| crystal | space group | case | measured | method | remark | result |
|---|---|---|---|---|---|---|
| orthorhombic FeTe2 | - | - | formation enthalpy -17.2 kcal/mol (298 K) | r2SCAN | - | formation energy -0.06 eV/atom |
| rhombohedral BiI3 | R-3 | on the r2SCAN+rVV10 structure | band gap 1.67 eV | B3LYP | it relaxed far from the starting structure | calculated band gap 3.45 eV |
| B2 CsBr | - | - | bulk modulus 15.5 GPa (CsCl type, mean cation polyhedral modulus, equals crystal's by symmetry) | revTPSS | - | bulk modulus 13 GPa |
| tetragonal BaMn2P2 | I4/mmm | - | - | r2SCAN+D4 | in its own antiferromagnetic order | magnetic moment 0.00 μB/atom |
| cubic Cr23C6 | Fm-3m | - | - | optB88-vdW | - | magnetic moment 0.00 μB/atom |
| C15 LuFe2 | Fd-3m | - | - | rev-vdW-DF2 | - | formation energy -0.19 eV/atom |
| double hexagonal close-packed La | - | - | - | SCAN | - | spin moment of La 0.00 μB |
| 2-MnP4 | - | - | - | BLYP | - | formation energy -0.24 eV/atom |
| hcp Er | - | - | bulk modulus 46.7 GPa (hcp, 300 K) | vdW-DF2 | - | bulk modulus 45 GPa |
| chalcopyrite AgInTe2 | - | - | formation enthalpy -115.1 kJ/mol (powder, 298 K, solid-state EMF at 420-489 K) | optB88-vdW | - | formation energy -0.23 eV/atom |
| rhombohedral KBO2 | R-3c | - | volume 14.37 Å³/atom (diffraction) | HSEsol | - | volume 14.0 Å³/atom |
| sillenite-type Bi12TiO20 | - | - | - | r2SCAN+rVV10 | - | cohesive energy 4.35 eV per atom |
| triclinic Pb2V2O5(SeO3)2 | P-1 | with r2SCAN cell and atomic positions | Pb2V2O5(SeO3)2 (triclinic): band gap 2.39 eV | CAM-B3LYP | - | calculated band gap 6.68 eV |
| PbHfO3 | Pbam | - | - | r2SCANh | of the electrons alone, at long wavelengths | refractive index 2.29; birefringence 0.0385 |
| SmAlO3 perovskite | - | - | a = 5.29, b = 7.474, c = 5.291 Å (diffraction, on the paper's own axes) | vdW-DF-cx | - | lattice constant a 5.296 Å; lattice constant b 7.473 Å; lattice constant c 5.284 Å |
| zinc-blende BP | F-43m | - | refractive index 3.26 (at 514.5 nm, 298 K, Brewster angle) | r2SCAN | of the electrons alone, at long wavelengths | refractive index 2.95 |
| L12 Mn3Ir | Pm-3m | - | ordered moment 2.6 μB (L12 (AuCu3 type), for Mn) | r2SCAN | - | spin moment of Mn 3.75 μB |
| cubic FeGe | - | - | volume 12.89 Å³/atom (diffraction) | B3LYP | - | volume 14.6 Å³/atom |
| Tl2Hg3Te4 | C2/c | - | - | r2SCAN+D3 | - | lattice constant a 12.785 Å; lattice constant b 7.427 Å; lattice constant c 13.909 Å; cell angle β 117.48 degrees |
| layered LiCoO2 | R-3m | on the r2SCAN+U structure | - | PBE0 | - | calculated band gap 5.02 eV |
| orthorhombic Rb2AgVS4 | Fddd | - | a = 5.82, b = 13.359, c = 23.184 Å (diffraction, on the paper's own axes) | HSE06 | - | lattice constant a 5.859 Å; lattice constant b 13.643 Å; lattice constant c 23.529 Å |
| monoclinic MoOCl2 | C2/m | - | a = 12.721, b = 3.755, c = 6.524 Å (monoclinic NbOCl2-type layered, on the paper's own axes) | r2SCAN+D3 | - | lattice constant a 12.913 Å; lattice constant b 3.757 Å; lattice constant c 6.522 Å; cell angle β 105.48 degrees |
| rhombohedral Na3Li(SO4)2·6H2O | R3c | - | a = 8.44, c = 30.19 Å | r2SCAN | - | lattice constant a 8.362 Å; lattice constant c 29.996 Å |
| rock-salt CaSe | - | - | bulk modulus 51 GPa (equation of state) | r2SCAN+rVV10 | - | bulk modulus 54 GPa |